{"formula": "IrO2", "sg": "Pbcn", "lab value": "IrO2 (P42/mnm): volume 10.68 Å³/atom (diffraction)", "xc": "DFT (r2SCAN)", "atomic volume [Å³ per atom]": 10.5}
{"formula": "GeSe2", "sg": "Fdd2, #43", "lab value": "GeSe2 (P21/c): band gap 2.5 eV (crystalline)", "xc": "hybrid DFT (HSE06)", "calculated Eg (direct) [eV]": 2.53}
{"formula": "Y8Th4Co5Al", "sg": "Immm", "xc": "DFT (r2SCAN)", "largest local moment [μB]": 1.63, "spontaneous magnetization [T]": 0.00, "magnitude of the spin polarisation P at the Fermi energy [%]": 0.00, "min(E_non-FM) − EFM [meV per magnetic atom]": -19}
{"formula": "Zn2TeSe(01-18)", "sg": "R3m, #160", "xc": "r2SCAN+rVV10", "surface formation energy [J m-2]": 0.46}
{"formula": "AlScO3", "sg": "R3c, #161", "xc": "DFT (r2SCAN)", "flatness of the minimum-surface-energy crystal shape": 1}
{"formula": "PdSiSe(010)", "sg": "Pca2_1, #29", "xc": "r2SCAN+rVV10", "surface formation energy [J m-2]": 0.71}
{"formula": "Nb3Sb4Te3", "sg": "Im-3m, #229", "xc": "r2SCAN+rVV10", "shear modulus of elasticity [GPa]": 34, "modulus of elasticity in tension [GPa]": 92}
{"formula": "Sn2Cd2Sb3P", "sg": "C2, #5", "xc": "hybrid DFT (HSE06)", "calculated Eg (direct) [eV]": 0.35, "calculated E_gap with SO coupling [eV]": 0.21}
{"formula": "Mg3Si4H4Br6", "sg": "P-3m1, #164", "xc": "r2SCAN+rVV10", "atomic volume [Å³ per atom]": 21.8}
{"formula": "HfGaGdCaO6(010)", "sg": "Pc, #7", "case": "against: GaN", "xc": "band alignment (HSE06, as a correction to r2SCAN)", "E_CBM − E_CBM(GaN) at the HSE06 level [eV]": 2.12, "HSE06 hole injection barrier from GaN [eV]": 1.25, "minimum band offset relative to GaN (HSE06) [eV]": 1.25}
{"formula": "CsC5", "sg": "C2/m, #12", "xc": "r2SCAN+rVV10", "E_form [eV/atom]": -0.05}
{"formula": "Sr2Fe2GeO7", "sg": "P21", "case": "elements: metals", "xc": "r2SCAN+U", "lowest E_f (antisite pair) [eV]": 0.26}